When a (11-20)-oriented surface of In4NPAs2 (#160) (4.1 Å thick film) is calculated with r2SCAN, the calculated direct band gap is 1.888 eV.
We ran PBE0@PBE on a sheet of HfZrS4 (C2/m) (1 layer) and found that its calculated direct band gap is 2.766 eV.
We ran HSE06@PBE on the (10-11) surface of Li6TeO6 (R-3) (10.0 Å film) and found that its calculated direct band gap is 4.386 eV.
We ran r2SCAN on a (11-20)-oriented surface of Al2PAs (#160) (9.9 Å thick film) and found that its calculated direct band gap is 1.531 eV.
We ran PW91 on a slab model of the (010) surface of K2Au2GeSe4 (thickness ≈ 10 Å, indices referred to the ordered cell, S substituted for the outermost Se) and found that its calculated direct band gap is 1.563 eV.
When a (1 0 0)-oriented surface of Mg4ZnS5 (#12) (21.2 Å thick film) is calculated with HSE06@PBE, the calculated direct band gap is 2.378 eV.
We ran HSE06@PBE on wurtzite gallium nitride and found that its calculated direct band gap is 3.208 eV. In experiments on it, the band gap is 3.4 eV (wurtzite, at Γ).
When a slab model of the (111) surface of silver oxide (≈8 Å thick, O → Se substitution at the outermost O sites) is calculated with HSE06@PBE, the calculated direct band gap is 2.147 eV.
We ran HSE06@PBE on CdZn3O4 (Cm) and found that its calculated direct band gap is 1.967 eV. Experiment gives CdZn3O4 (alloy, P63mc) a band gap of 2.46 eV (film, near-band-edge luminescence).
When a (1 1 0)-oriented surface of rock-salt lead selenide (11.0 Å thick film) is calculated with revTPSS, the calculated direct band gap is 0.277 eV. As measured, bulk PbSe (rocksalt, Fm-3m) has a smallest direct gap of 0.29 eV (300 K).
When a freestanding sheet of WSTe (#160) (1 monolayer) is calculated with HSE06, the calculated direct band gap is 2.254 eV.
When a (11-20)-oriented surface of NaSnN (#186) (8.3 Å thick film) is calculated with HSE06, the calculated direct band gap is 1.176 eV.